Computed values

crystal & space group & theory & formation enthalpy [eV per atom] & lab value \\
\hline
Y3Pd4 & R-3 & r2SCAN meta-GGA & -0.93 & formation enthalpy -649.6 kJ/mol (powder, direct synthesis calorimetry at 1473 K) \\
BaMg2Cl6 & P-31m & r2SCAN meta-GGA & -2.40 & - \\
Y3Te2S & P-3m1 & r2SCAN+rVV10 & -1.78 & - \\
GaCl2 & Pnna & HSE06 hybrid DFT & -1.13 & formation enthalpy -168.2 kcal/mol for Ga2Cl4 \\
Li3YBi2 & P-3m1 & r2SCAN meta-GGA & -0.81 & - \\
DyGa3 & Pm-3m & r2SCAN meta-GGA & -0.56 & - \\
CaNiSn & P21/c & r2SCAN meta-GGA & -0.48 & - \\
AlAsO3 & Pnma & PBE0 & -1.93 & - \\
Hf4Al3 & P6/mmm & r2SCAN meta-GGA & -0.45 & - \\
AgCuHgSnS4 & I-4 & r2SCAN meta-GGA & -0.35 & - \\
Nd2Pd2O5 & P42/m & HSE06 hybrid DFT & -2.23 & - \\
Ag2SiO3 & P212121 & r2SCAN meta-GGA & -1.58 & - \\